First-principles data

Calculations on TiWSi4 (space group Amm2) with MS2 (remark: doubtful: it includes the strain energy of another functional's geometry) yield a ΔE_f of -0.07 eV/atom.
Calculations on zincblende GaN (space group F-43m) with PET-OMat-S (machine-learned potential) (remark: doubtful: it includes the strain energy of another functional's geometry) yield a ΔE_f of -0.51 eV/atom. Experiment gives GaN (P63mc) a formation enthalpy of -130 kJ/mol, or -0.67 eV per atom (a quantity whose measured values have been debated).
With RPBE, we obtain for orthorhombic HfNbSi4 (space group F222) a ΔE_f of -0.49 eV/atom.
With r²SCAN+rVV10, we obtain for rhombohedral SnGeSb2Te5 (space group R3m) (remark: doubtful: it includes the strain energy of another functional's geometry) a ΔE_f of -0.13 eV/atom.
Calculations on tetragonal InCuO (space group P-42m) with MACE-MPA-0 (machine-learned potential) yield a ΔE_f of -0.53 eV/atom.
With WC, we obtain for orthorhombic Co3PdB2 (space group Fmm2) (remark: doubtful: it includes the strain energy of another functional's geometry) a ΔE_f of -0.13 eV/atom.
Calculations on tetragonal KLaTi2O6 (space group I-42m) with GGA-PBEsol yield a ΔE_f of -3.14 eV/atom.
With PET-OMat-S (machine-learned potential), we obtain for cubic AgIn (space group Pm-3m) a ΔE_f of 0.04 eV/atom.
Calculations on trigonal Ga5AlAs5Sb (space group P3m1) with GGA-PBE (remark: doubtful: it includes the strain energy of another functional's geometry) yield a ΔE_f of -0.30 eV/atom.
Calculations on tetragonal ordered Cd0.2Mg0.8O (space group I-4m2) with r²SCAN yield a ΔE_f of -2.54 eV/atom.
Calculations on monoclinic AlNbO4 (space group P2/c) with GGA-PBE (remark: doubtful: it includes the strain energy of another functional's geometry) yield a ΔE_f of -2.77 eV/atom.
With PET-OMAD-S (machine-learned potential), we obtain for AuPb2Sn2 (space group Ccc2) a ΔE_f of -0.06 eV/atom.
With SevenNet-0 (machine-learned potential), we obtain for rhombohedral ordered BiTe0.5Se0.5 (space group R-3m) (remark: doubtful: it relaxed to a cell whose proportions differ from the given one's by over 8%) a ΔE_f of -0.15 eV/atom.
With GGA-PBEsol, we obtain for rhombohedral Y3AlO6 (space group R3) (remark: doubtful: it includes the strain energy of another functional's geometry) a ΔE_f of -3.41 eV/atom.
Calculations on tetragonal Rb3CrF6 (space group I4/mmm) with GGA-PBEsol yield a ΔE_f of -2.73 eV/atom.
Calculations on trigonal Ta2CN (space group P3m1) with GGA-PBEsol (remark: doubtful) yield a ΔE_f of -0.43 eV/atom.
Calculations on trigonal B2NP (space group P3m1) with r²SCAN (remark: doubtful: it includes the strain energy of another functional's geometry) yield a ΔE_f of -0.28 eV/atom.
With DFT-LDA, we obtain for Pb3SiS8 (space group R-3m) a ΔE_f of -0.23 eV/atom.
Calculations on cubic Ba2TiSnO6 (space group Fm-3m) with GGA-PBE (remark: doubtful: it includes the strain energy of another functional's geometry) yield a ΔE_f of -2.61 eV/atom.
Calculations on hexagonal NbW3Se8 (space group P-6m2) with rVV10 yield a ΔE_f of -0.54 eV/atom.
Calculations on rhombohedral Mg2TiSiO6 (space group R3) with MACE-MPA-0 (machine-learned potential) yield a ΔE_f of -2.96 eV/atom.
Calculations on monoclinic ordered In0.5Al1.5O3 (space group Cm) with GGA-PBE yield a ΔE_f of -2.56 eV/atom.
Calculations on monoclinic ordered W0.5Mo0.5SSe (space group Cm) with PBE+D3(BJ) yield a ΔE_f of -0.79 eV/atom.
Calculations on hexagonal ordered Si1.5Ge0.5C (space group P6_3mc) with rev-vdW-DF2 yield a ΔE_f of 0.13 eV/atom.
Calculations on trigonal NbWSTe3 (space group P3m1) with LAK (remark: doubtful: it includes the strain energy of another functional's geometry) yield a ΔE_f of -0.32 eV/atom.
With PET-OMAD-S+D3(BJ) (machine-learned potential), we obtain for trigonal MgCdPI (space group P3m1) a ΔE_f of -0.47 eV/atom.
Calculations on orthorhombic FeNiB2 (space group Pmc2_1) with WC (remark: doubtful: it includes the strain energy of another functional's geometry) yield a ΔE_f of -0.37 eV/atom.
Calculations on trigonal ordered Ga0.5Al0.5N (space group P3m1) with PET-MAD-S 1.6 (machine-learned potential) yield a ΔE_f of -1.16 eV/atom.
With PET-OMAD-S (machine-learned potential), we obtain for monoclinic AgSe (space group C2/c) (remark: doubtful: it relaxed to a cell whose proportions differ from the given one's by over 8%) a ΔE_f of -0.02 eV/atom.
With MACE-MPA-0 (machine-learned potential), we obtain for trigonal ordered AgGaS0.5Se1.5 (space group P3m1) (remark: doubtful: it includes the strain energy of another functional's geometry) a ΔE_f of -0.11 eV/atom.
With r²SCAN, we obtain for D019 Zr3Al a ΔE_f of -0.31 eV/atom.
With PBE+D3, we obtain for rhombohedral AlBSb2 (space group R3m) (remark: doubtful: it includes the strain energy of another functional's geometry) a ΔE_f of 0.30 eV/atom.